Computed values

At the GGA-PBEsol level, Br3Cs2I3S [R3m, #160] shows a crystallographic density Dx of 4.655 g/cm³, a mean NN distance of 2.876 Å, a cell length a of 7.765 Å, a cell parameter along the c axis of 18.82 Å and an average distance from Cs to its 12 nearest neighbors of 3.872 Å.

At the GGA-PBEsol level, NaO6Pb2Re [Fm-3m, #225] shows a crystallographic density Dx of 8.926 g/cm³, a mean NN distance of 2.110 Å, a cell length a of 8.120 Å and an average distance from Pb to its 12 nearest neighbors of 2.875 Å.

According to GGA-PBEsol, Bi4Ge2PbSnTe10 [P1, #1] has a crystallographic density Dx of 7.292 g/cm³, a mean NN distance of 2.951 Å, a cell length a of 7.523 Å, a b-axis length of 7.598 Å, a cell parameter along the c axis of 11.56 Å and an average distance from Sn to its 6 nearest neighbors of 3.116 Å.

At the GGA-PBE level, Cd2O6SiSn [R3, #146] shows a crystallographic density Dx of 6.543 g/cm³, a mean NN distance of 1.937 Å, a cell length a of 5.474 Å, a cell parameter along the c axis of 13.72 Å, an average distance from Sn to its 6 nearest neighbors of 2.134 Å and an average distance from Si to its 6 nearest neighbors of 1.842 Å.

At the GGA-PBEsol level, AlAsGa3P3 [Cm, #8] shows a crystallographic density Dx of 4.032 g/cm³, a mean NN distance of 2.366 Å, a cell length a of 12.90 Å, a b-axis length of 3.889 Å, a cell parameter along the c axis of 6.737 Å and a lattice angle β of the conventional cell of 100.0 degrees.

At the GGA-PBEsol level, Al3Ga3N8Y2 [Pm, #6] shows a crystallographic density Dx of 4.814 g/cm³, a mean NN distance of 1.950 Å, a cell length a of 7.778 Å, a b-axis length of 3.284 Å, a cell parameter along the c axis of 7.842 Å and a lattice angle β of the conventional cell of 93.14 degrees.

According to GGA-PBEsol, AsBe2P3Si2 [Pm, #6] has a crystallographic density Dx of 2.948 g/cm³, a mean NN distance of 2.182 Å, a cell length a of 6.275 Å, a b-axis length of 3.648 Å, a cell parameter along the c axis of 6.324 Å and a lattice angle β of the conventional cell of 109.6 degrees.

According to GGA-PBE, O6SnSr2Ti [Fm-3m, #225] has a crystallographic density Dx of 5.598 g/cm³, a mean NN distance of 2.147 Å, a cell length a of 8.038 Å and an average distance from Sr to its 12 nearest neighbors of 2.842 Å.

According to GGA-PBEsol, Ir2PdNiSi3Ge [Pm] has a crystallographic density Dx of 10.43 g/cm³, a mean NN distance of 2.385 Å, a cell length a of 5.425 Å, a b-axis length of 3.460 Å, a cell parameter along the c axis of 5.990 Å and a lattice angle β of the conventional cell of 90.38 degrees.

At the GGA-PBE level, Mg4P4PbSn [I-42m, #121] shows a crystallographic density Dx of 4.150 g/cm³, a mean NN distance of 2.706 Å, a cell length a of 5.334 Å, a cell parameter along the c axis of 15.38 Å, an average distance from Pb to its 4 nearest neighbors of 2.951 Å and an average distance from Sn to its 4 nearest neighbors of 2.892 Å.

According to GGA-PBEsol, GeNa4O3 [Cc, #9] has a crystallographic density Dx of 2.885 g/cm³, a mean NN distance of 2.073 Å, a cell length a of 5.646 Å, a b-axis length of 16.09 Å, a cell parameter along the c axis of 5.749 Å and a lattice angle β of the conventional cell of 110.4 degrees.

At the GGA-PBEsol level, In6Ga2As7N [Pm] shows a crystallographic density Dx of 5.708 g/cm³, a mean NN distance of 2.450 Å, a cell length a of 9.766 Å, a b-axis length of 4.116 Å, a cell parameter along the c axis of 9.903 Å and a lattice angle β of the conventional cell of 92.87 degrees.

According to LDA, GeMg2O6Ti [R3, #146] has a crystallographic density Dx of 4.530 g/cm³, a mean NN distance of 1.889 Å, a cell length a of 4.973 Å, a cell parameter along the c axis of 13.61 Å, an average distance from Ge to its 6 nearest neighbors of 1.907 Å and an average distance from Ti to its 6 nearest neighbors of 1.961 Å.

At the GGA-PBE level, Yb4SO3 [Pm-3m] (remark: doubtful) shows a crystallographic density Dx of 9.957 g/cm³, a mean NN distance of 2.525 Å and an average distance from O to its 6 nearest neighbors of 2.525 Å.

According to GGA-PBE, GeN8Si3Zn4 [P1, #1] has a crystallographic density Dx of 4.819 g/cm³, a mean NN distance of 1.826 Å, a cell length a of 5.356 Å, a b-axis length of 5.413 Å, a cell parameter along the c axis of 6.310 Å and an average distance from Ge to its 4 nearest neighbors of 1.884 Å.

According to GGA-PBEsol, AlRu3Si2 [P-3m1, #164] has a crystallographic density Dx of 8.572 g/cm³, a mean NN distance of 2.506 Å, a cell length a of 4.129 Å, a cell parameter along the c axis of 5.069 Å, an average distance from Al to its 8 nearest neighbors of 2.546 Å and an average distance from Si to its 8 nearest neighbors of 2.524 Å.

According to GGA-PBEsol, AgCuP8Sn4Tl2 [C2, #5] has a crystallographic density Dx of 5.588 g/cm³, a mean NN distance of 2.428 Å, a cell length a of 8.204 Å, a b-axis length of 11.49 Å, a cell parameter along the c axis of 8.213 Å and a lattice angle β of the conventional cell of 90.01 degrees.

According to GGA-PBEsol, Ba2HfO12Sn2Zr3 [Cm, #8] has a crystallographic density Dx of 6.632 g/cm³, a mean NN distance of 2.153 Å, a cell length a of 8.391 Å, a b-axis length of 8.306 Å, a cell parameter along the c axis of 9.301 Å and a lattice angle β of the conventional cell of 116.7 degrees.

According to r²SCAN, CsK3Ag4Ti2Te8 [Amm2] has a crystallographic density Dx of 4.843 g/cm³, a mean NN distance of 2.926 Å, a cell length a of 14.86 Å, a b-axis length of 9.113 Å, a cell parameter along the c axis of 9.104 Å and an average distance from Cs to its 18 nearest neighbors of 4.224 Å.

In the lab, Ge2N2O (Cmc21) shows a = 9.312, b = 5.755, c = 5.105 Å (time-of-flight neutron diffraction, on the paper's own axes). According to GGA-PBEsol, Ge2N2O [Cmc21] has a crystallographic density Dx of 4.536 g/cm³, a mean NN distance of 1.791 Å, a cell length a of 9.343 Å, a b-axis length of 5.784 Å, a cell parameter along the c axis of 5.128 Å and an average distance from Ge to its 4 nearest neighbors of 1.817 Å.

At the PBE+D3(BJ) level, BiSb3Se2TeS3 [Cm] shows a crystallographic density Dx of 6.050 g/cm³, a mean NN distance of 2.768 Å, a cell length a of 19.00 Å, a b-axis length of 4.015 Å, a cell parameter along the c axis of 6.940 Å and a lattice angle β of the conventional cell of 97.48 degrees.

According to GGA-PBEsol, Al3In9S14 [Pm, #6] has a crystallographic density Dx of 4.656 g/cm³, a mean NN distance of 2.501 Å, a cell length a of 9.075 Å, a b-axis length of 3.705 Å, a cell parameter along the c axis of 17.04 Å and a lattice angle β of the conventional cell of 103.3 degrees.

At the LDA level, AlGaS3 [R3c, #161] shows a crystallographic density Dx of 3.723 g/cm³, a mean NN distance of 2.364 Å, a cell length a of 6.041 Å, a cell parameter along the c axis of 16.33 Å and an average distance from Al to its 6 nearest neighbors of 2.394 Å.

At the GGA-PBEsol level, FeCo4Pd [Cm] shows a crystallographic density Dx of 9.732 g/cm³, a mean NN distance of 2.445 Å, a cell length a of 9.277 Å, a b-axis length of 2.543 Å, a cell parameter along the c axis of 5.967 Å and a lattice angle β of the conventional cell of 105.2 degrees.

According to GGA-PBEsol, AlGa2In9N12 [P31m, #157] has a crystallographic density Dx of 6.617 g/cm³, a mean NN distance of 2.056 Å, a cell length a of 5.949 Å, a cell parameter along the c axis of 11.20 Å, an average distance from Al to its 4 nearest neighbors of 1.975 Å and an average distance from Ga to its 4 nearest neighbors of 2.041 Å.

At the r2SCAN+D3(BJ) level, Mo2S3Se4TeW2 [Pm, #6] shows a crystallographic density Dx of 7.556 g/cm³, a mean NN distance of 2.468 Å, a cell length a of 5.662 Å, a b-axis length of 3.278 Å, a cell parameter along the c axis of 13.02 Å and a lattice angle β of the conventional cell of 90.16 degrees.

According to GGA-PBEsol, Au8Bi3InPd4 [I4/mmm, #139] has a crystallographic density Dx of 15.46 g/cm³, a mean NN distance of 2.837 Å, a cell length a of 8.138 Å, a cell parameter along the c axis of 8.898 Å, an average distance from In to its 12 nearest neighbors of 2.911 Å and an average distance from Bi to its 12 nearest neighbors of 2.989 Å.

As measured, AlCu (body-centered orthorhombic) has a density of 5.13 g/cm³. According to GGA-PBEsol, AlCu [P4/mmm] has a crystallographic density Dx of 5.734 g/cm³, a mean NN distance of 2.583 Å, an average distance from Cu to its 12 nearest neighbors of 2.669 Å and an average distance from Al to its 12 nearest neighbors of 2.669 Å.

According to PBE+D3(BJ), Re2S4SeTe3W2 [Pm, #6] has a crystallographic density Dx of 9.187 g/cm³, a mean NN distance of 2.480 Å, a cell length a of 5.630 Å, a b-axis length of 3.296 Å, a cell parameter along the c axis of 12.97 Å and a lattice angle β of the conventional cell of 92.76 degrees.

According to GGA-PBEsol, Al2As3GaIn3Sb3 [P31m, #157] has a crystallographic density Dx of 5.136 g/cm³, a mean NN distance of 2.610 Å, a cell length a of 7.437 Å, a cell parameter along the c axis of 7.142 Å, an average distance from Ga to its 4 nearest neighbors of 2.593 Å and an average distance from Al to its 4 nearest neighbors of 2.594 Å.

According to GGA-PBEsol, Ag2Cr3Se5STe [P31m] has a crystallographic density Dx of 6.890 g/cm³, a mean NN distance of 2.421 Å, a cell length a of 5.551 Å, a cell parameter along the c axis of 8.364 Å, an average distance from S to its 3 nearest neighbors of 2.259 Å and an average distance from Se to its 3 nearest neighbors of 2.401 Å.

According to GGA-PBEsol, AlGaO3 [R3c] has a crystallographic density Dx of 5.280 g/cm³, a mean NN distance of 1.885 Å, a cell length a of 4.888 Å, a cell parameter along the c axis of 13.20 Å and an average distance from Al to its 6 nearest neighbors of 1.923 Å.